We ran HSE06+D3 on HfZrS3Se (space group Pm) and found that its a is 6.113 Å, its b is 3.670 Å, its lattice parameter c is 6.345 Å, its calculated density is 5.189 g/cc, its average nearest-neighbor distance is 2.556 Å and its conventional unit-cell parameter β is 90.19 °.

When Sr₄Sb₂O (space group I4mm, tetragonal) (-1% [001] uniaxial strain) is calculated with DFT-PBEsol, the a is 4.930 Å, the lattice parameter c is 17.02 Å, the calculated density is 4.896 g/cc, the average nearest-neighbor distance is 2.818 Å, the shortest O nearest-neighbour distance is 2.467 Å and the average transverse strain is 0.233 %.

We ran hybrid DFT (HSE06) on ordered Hg₀.₂Zn₀.₈Se₀.₈Te₀.₂ (space group Imm2, orthorhombic) and found that its a is 4.157 Å, its b is 4.157 Å, its lattice parameter c is 29.49 Å, its calculated density is 5.903 g/cc, its average nearest-neighbor distance is 2.519 Å and its shortest Zn nearest-neighbour distance is 2.484 Å.

We ran hybrid DFT (HSE06) on NaAgHgGeSSe₃ (space group P1, triclinic) (biaxially strained by -1% in the (010) plane) and found that its a is 5.731 Å, its b is 5.874 Å, its lattice parameter c is 7.433 Å, its calculated density is 5.250 g/cc, its average nearest-neighbor distance is 2.429 Å and its shortest S nearest-neighbour distance is 2.221 Å.

When orthorhombic OsB2 (space group Pmmn) (+2% biaxial strain in the (001) plane) is calculated with DFT (r2SCAN), the a is 2.932 Å, the b is 4.777 Å, the lattice parameter c is 4.044 Å, the calculated density is 12.42 g/cc, the average nearest-neighbor distance is 1.971 Å and the shortest Os nearest-neighbour distance is 2.165 Å. As measured, OsB2 (Pmmn) has a = 4.684, b = 2.871, c = 4.075 Å (on the paper's own axes). As measured, unstrained OsB2 (orthorhombic, Pmmn) has a density of 12.83 g/cm³ (theoretical density).

When B2 PdCu is calculated with DFT (r2SCAN), the a is 2.980 Å, the calculated density is 10.66 g/cc, the average nearest-neighbor distance is 2.581 Å, the shortest Cu nearest-neighbour distance is 2.581 Å and the longest Cu bond length in the first coordination shell is 2.581 Å. Measurements on it find a = 2.99 Å (CsCl type).

When β-Ga₂O₃ (space group C2/m, monoclinic) is calculated with DFT (r2SCAN), the a is 12.28 Å, the b is 3.048 Å, the lattice parameter c is 5.828 Å, the calculated density is 5.877 g/cc, the average nearest-neighbor distance is 1.868 Å and the conventional unit-cell parameter β is 103.8 °. In experiments on it, a = 4.982, c = 13.433 Å (298 K, on the paper's own axes) and the density is 5.88 g/cm³ (beta).

We ran hybrid DFT (HSE06) on chalcopyrite CdGeP2 (space group I-42d) and found that its a is 5.762 Å, its lattice parameter c is 10.84 Å, its calculated density is 4.558 g/cc, its average nearest-neighbor distance is 2.394 Å, its shortest Ge nearest-neighbour distance is 2.337 Å and its longest Ge bond length in the first coordination shell is 2.337 Å. In experiments on it, a = 5.741, c = 10.775 Å (chalcopyrite, 298 K) and the density is 4.48 g/cm³ (chalcopyrite).

When MnP-type NiSi (space group Pnma) is calculated with DFT (r2SCAN), the a is 5.088 Å, the b is 3.365 Å, the lattice parameter c is 5.559 Å, the calculated density is 6.056 g/cc, the average nearest-neighbor distance is 2.263 Å and the shortest Ni nearest-neighbour distance is 2.263 Å. Experimentally, it has a = 5.182, b = 3.334, c = 5.619 Å (powder X-ray diffraction, on the paper's own axes) and a density of 5.99 g/cm³.

We ran DFT (r2SCAN) on LaScGa₂ (space group Cmmm, orthorhombic) and found that its a is 5.021 Å, its b is 5.024 Å, its lattice parameter c is 7.118 Å, its calculated density is 5.980 g/cc, its average nearest-neighbor distance is 2.996 Å and its mean Sc–neighbor distance (8 nearest neighbors) is 2.904 Å.

When CsZn4BiAs2 (space group P4/mmm) (-1% uniaxial strain along [001]) is calculated with DFT (r2SCAN), the a is 4.275 Å, the lattice parameter c is 11.04 Å, the calculated density is 6.196 g/cc, the average nearest-neighbor distance is 2.720 Å, the shortest As nearest-neighbour distance is 2.518 Å and the longest As bond length in the first coordination shell is 2.518 Å.

When MgYAl (space group P6₃/mmc, hexagonal) is calculated with DFT (r2SCAN), the a is 4.789 Å, the lattice parameter c is 7.112 Å, the calculated density is 3.296 g/cc and the average nearest-neighbor distance is 2.939 Å.

We ran DFT (r2SCAN) on NiCu₂Sn₄ (space group C2/m, monoclinic) (+1% [001] uniaxial strain) and found that its a is 12.35 Å, its b is 4.127 Å, its lattice parameter c is 5.417 Å, its calculated density is 8.251 g/cc, its average nearest-neighbor distance is 2.589 Å and its shortest Ni nearest-neighbour distance is 2.544 Å.

When ordered Mg₀.₈Zn₀.₂O (space group I4/mmm, tetragonal) is calculated with DFT (r2SCAN), the a is 2.980 Å, the lattice parameter c is 21.06 Å, the calculated density is 4.309 g/cc, the average nearest-neighbor distance is 2.096 Å, the shortest Zn nearest-neighbour distance is 2.107 Å and the longest Zn bond length in the first coordination shell is 2.136 Å.

When SrZnO₂ (space group Pnma, orthorhombic) (pressurized to 8 GPa) is calculated with hybrid DFT (HSE06), the a is 5.674 Å, the b is 3.277 Å, the lattice parameter c is 11.02 Å, the calculated density is 6.000 g/cc and the average nearest-neighbor distance is 2.078 Å. In the lab, SrZnO2 (Pnma) shows a = 5.84, b = 3.35, c = 11.37 Å (diffraction, on the paper's own axes).

We ran DFT-PBEsol on BaAg2HfSe4 (space group I222) and found that its a is 6.698 Å, its b is 7.574 Å, its lattice parameter c is 8.490 Å, its calculated density is 6.535 g/cc, its average nearest-neighbor distance is 2.628 Å and its mean Se–neighbor distance (2 nearest neighbors) is 2.523 Å.